When IrMo3Te5 (space group P31m) is calculated with r²SCAN+rVV10, the volume per atom is 27 Å3/atom. We ran DFT-r2SCAN on Cr2Si (space group P-3m1) and found that its volume per atom is 12 Å3/atom. We ran DFT-r2SCAN on GaTaO2 (space group Cmcm) and found that its volume per atom is 17 Å3/atom. When Sr3GeBr2 (space group Immm) is calculated with r²SCAN+rVV10, the volume per atom is 33 Å3/atom. When GeTcS3 (space group P2_1/c) is calculated with vdW-DF-cx, the volume per atom is 19 Å3/atom. We ran r²SCAN+rVV10 on Si2Sb2Te (space group P3m1) and found that its volume per atom is 28 Å3/atom. When Zr2Fe5SnB2 (space group P4/mbm) is calculated with DFT-r2SCAN, the volume per atom is 13 Å3/atom. When Co3Rh5 (space group R-3m) is calculated with DFT-r2SCAN, the volume per atom is 13 Å3/atom. When YIn(BO3)2 (space group R-3) is calculated with DFT-r2SCAN, the volume per atom is 11 Å3/atom. We ran DFT-r2SCAN on MgPtSn2 (space group C2) and found that its volume per atom is 22 Å3/atom. When Al2ZrS5 (space group P3m1) is calculated with r²SCAN+rVV10, the volume per atom is 21 Å3/atom. As measured, ZrVSi (P4/nmm) has a volume of 16.41 Å³/atom (diffraction). We ran DFT-r2SCAN on ZrVSi (space group P4/nmm) and found that its volume per atom is 16 Å3/atom. When Ti6CN2 (space group P42/mnm) is calculated with DFT-r2SCAN, the volume per atom is 13 Å3/atom. We ran r²SCAN+rVV10 on Lu2HgSiO6 (space group P2_1/c) and found that its volume per atom is 13 Å3/atom. We ran r²SCAN+rVV10 on HgNbSe3 (space group C2) and found that its volume per atom is 27 Å3/atom. We ran DFT-r2SCAN on Ba2SrFeN3 (space group P4/nmm) and found that its volume per atom is 21 Å3/atom. When Mn4Fe2Ga3 (space group P-3m1) is calculated with DFT-r2SCAN, the volume per atom is 14 Å3/atom. We ran r²SCAN+U on YNiCoO4 (space group P21/m) and found that its volume per atom is 12 Å3/atom. We ran DFT-r2SCAN on Ba3La2Sb4 (space group P21/c) and found that its volume per atom is 38 Å3/atom. When CrB-type scandium monosilicide (space group Cmcm) is calculated with DFT-r2SCAN, the volume per atom is 18 Å3/atom. When V6InSn (space group Pm-3) is calculated with DFT-r2SCAN, the volume per atom is 16 Å3/atom. When Ni9Rh4In3 (space group P-43m) is calculated with DFT-r2SCAN, the volume per atom is 13 Å3/atom. When KLaNiN2 (space group P2/m) is calculated with DFT-r2SCAN, the volume per atom is 20 Å3/atom. We ran r²SCAN+U+rVV10 on Hg2MnF6 (space group C2/c) and found that its volume per atom is 14 Å3/atom. We ran r²SCAN+rVV10 on Pt2TeSe4 (space group P-1) and found that its volume per atom is 24 Å3/atom. We ran r²SCAN+rVV10 on NiAlAsSe (space group P3m1) and found that its volume per atom is 18 Å3/atom. We ran DFT-r2SCAN on Y2MoO5 (space group P-1) and found that its volume per atom is 13 Å3/atom. We ran r²SCAN+U on Cu2Au2TiO4 (space group P4_2/n) and found that its volume per atom is 18 Å3/atom. When CuTi2SbO6 (space group P1) is calculated with r²SCAN+rVV10, the volume per atom is 11 Å3/atom. We ran r²SCAN+rVV10 on AuGeNbO5 (space group P2_1/c) and found that its volume per atom is 13 Å3/atom. When pyrochlore Y2Os2O7 is calculated with DFT-HSE06, the volume per atom is 12 Å3/atom. We ran DFT-r2SCAN on Ca15B8 (space group P-62m) (nonmagnetic calculation) and found that its volume per atom is 33 Å3/atom.